Computed values

SrMgSnSe4 (Fdd2)
functional: vdW-DF2
V/N: 31.8 A^3/atom
experimental value: volume = 28.47 Å³/atom (293 K, diffraction)

intermetallic CeRhIn5 (P4/mmm, no. 123)
functional: LAK
G (polycrystalline average): 38.8 GPa
tensile modulus (isotropic): 96.0 GPa
aggregate Poisson's ratio: 0.238
elastic tensor component C11: 116 GPa
elastic tensor component C12: 27.0 GPa
elastic tensor component C13: 36.7 GPa
experimental value: C11 = 146.7 GPa (tetragonal HoCoGa5 type, single crystal, 300 K, resonant ultrasound spectroscopy), C12 = 45.8 GPa (tetragonal HoCoGa5 type, single crystal, 300 K, resonant ultrasound spectroscopy), C13 = 54 GPa (tetragonal HoCoGa5 type, single crystal, 300 K, resonant ultrasound spectroscopy)

spinel Cr2HgS4
functional: r2SCAN+rVV10
spin magnetic moment of Cr: 2.78 Bohr magnetons
experimental value: ordered moment = 2.7 μB (for Cr, give or take 0.1, at 1.5 K, by neutron diffraction, on a powder)

rock-salt AgF (Fm-3m, no. 225), geometry optimized with r2SCAN
functional: RPA
cohesive energy (Ec): 2.76 eV/atom
experimental value: cohesive energy = 571 kJ/mol (heats of formation)

thorium sulfide Th2S3 (Pnma, no. 62)
functional: r2SCAN0
unit-cell edge length a: 10.827 angstrom
b-axis lattice constant: 3.924 angstrom
unit cell dimension c: 11.040 angstrom
experimental value: a = 10.99, b = 3.96, c = 10.85 Å (diffraction, on the paper's own axes)

calcite-type VBO3
functional: PBE0
computed minimum vertical gap between the valence and conduction bands: 3.70 eV

double perovskite TaAlCa2O6
functional: HSEsol
computed band gap: 5.93 eV

CuLaOSe (P4/nmm, no. 129)
functional: HSE06
V/N: 18.2 A^3/atom
experimental value: volume = 18.19 Å³/atom (diffraction)

barium samarium indium selenide Ba2SmInSe5 (Cmc21, no. 36)
functional: PBE+D3
V/N: 29.6 A^3/atom
experimental value: volume = 29.67 Å³/atom (153 K, diffraction)

B20 PtAl (P213)
functional: B3LYP
V/N: 15.0 A^3/atom

Cs5P5Se12 (P-4, no. 81)
functional: B3LYP
unit-cell edge length a: 14.736 angstrom
unit cell dimension c: 7.932 angstrom
experimental value: a = 13.968, c = 7.546 Å (292 K, diffraction)

wurtzite ZnS
functional: revPBE
enthalpy of formation: -0.78 eV/atom
experimental value: ZnS (sphalerite, F-43m): formation enthalpy = -202.9 kJ/mol (298 K)

C15 LuRh2 (Fd-3m)
functional: revPBE+D3
V/N: 16.7 A^3/atom
experimental value: volume = 16.58 Å³/atom (diffraction)

cubic AlP
functional: RPBE
V/N: 21.3 A^3/atom

Pb5Ge3O11 (P3)
functional: vdW-DF3-opt2
G (polycrystalline average): 22.5 GPa
tensile modulus (isotropic): 56.7 GPa
aggregate Poisson's ratio: 0.257
elastic tensor component C11: 67.3 GPa
elastic tensor component C12: 25.2 GPa
elastic tensor component C13: 18.8 GPa
experimental value: shear modulus = 23.82 GPa (trigonal, single crystal, 298 K, Hill average of single-crystal constants, adiabatic, ultrasonic pulse), Poisson's ratio = 0.249 (trigonal, single crystal, 298 K, Hill average of single-crystal constants, adiabatic, ultrasonic pulse), C11 = 68 GPa (298 K, ultrasonic), C12 = 25.2 GPa (298 K, ultrasonic pulse superposition), C13 = 17.9 GPa (298 K, ultrasonic pulse superposition)

CsCl-type NiTi
functional: HSEsol
V/N: 13.4 A^3/atom
experimental value: NiTi (P21/m): volume = 13.69 Å³/atom (diffraction)

uranium silicide U3Si (I4/mcm, no. 140)
functional: r2SCANh
remark: in its own antiferromagnetic order
magnetization M: 0.00 μB/atom

copper cadmium titanium oxide Cu3CdTi4O12 (Im-3, no. 204)
functional: revPBE
high-frequency dielectric constant ε∞: 10.5

spinel Sn3N4 (Fd-3m, no. 227)
functional: optB86b-vdW
compression modulus: 167 GPa
experimental value: bulk modulus = 149 GPa (γ, spinel, equation of state)

BaMn2Sb2 (I4/mmm)
functional: r2SCAN+D4
V/N: 27.7 A^3/atom

ZnCs2Ge3S8 (P21/c, no. 14)
functional: r2SCANh
remark: it relaxed far from the starting structure
enthalpy of formation: -0.88 eV/atom

intermetallic ErPt2 (Fd-3m, no. 227)
functional: LDA
V/N: 17.6 A^3/atom
experimental value: volume = 18.11 Å³/atom (diffraction)

rock-salt PbTe (Fm-3m, no. 225)
functional: r2SCAN+rVV10
remark: of the electrons alone, at long wavelengths
refractive index (RI): 4.82
optical anisotropy Δn: 0.000
experimental value: refractive index = 5.7 (infrared)

La10OSe14 (I41/acd, no. 142)
functional: LAK
V/N: 28.3 A^3/atom
experimental value: volume = 26.52 Å³/atom (153 K, diffraction)

Re2P (Pnma)
functional: MS2
enthalpy of formation: -0.26 eV/atom

MoPt2-type Pt2V
functional: revPBE
enthalpy of formation: -0.55 eV/atom
experimental value: formation enthalpy = -0.3856 eV/atom (direct synthesis calorimetry at 1473 K)

Mn3Al2Si3O12 (Ia-3d)
functional: HSE06+D3
remark: D3 may have made this false; in its own antiferromagnetic order
magnetization M: 0.00 μB/atom

zinc tin antimonide ZnSnSb2 (I-42d, no. 122)
functional: PBE0
unit-cell edge length a: 6.315 angstrom
unit cell dimension c: 12.664 angstrom
experimental value: a = 6.273, c = 12.546 Å (chalcopyrite, 298 K)

monazite CePO4
functional: r2SCANh
computed minimum vertical gap between the valence and conduction bands: 2.97 eV

wurtzite CdSe (P63mc, no. 186)
functional: optB86b-vdW
elastic tensor component C33: 77.2 GPa
elastic tensor component C44: 11.3 GPa
elastic tensor component C66: 12.4 GPa
experimental value: C33 = 83.6 GPa (hexagonal), C44 = 13.2 GPa (at room temperature, on a single crystal), C66 = 14 GPa (hexagonal, class 6mm)

defect chalcopyrite HgGa2S4 (I-4)
functional: SCAN
V/N: 22.6 A^3/atom
experimental value: volume = 22.21 Å³/atom (diffraction)

A-type Pr2O3 (P-3m1)
functional: revPBE+D3
enthalpy of formation: -3.25 eV/atom
experimental value: formation enthalpy = -1810 kJ/mol, or -3.751 eV/atom (powder, 298 K, solution calorimetry)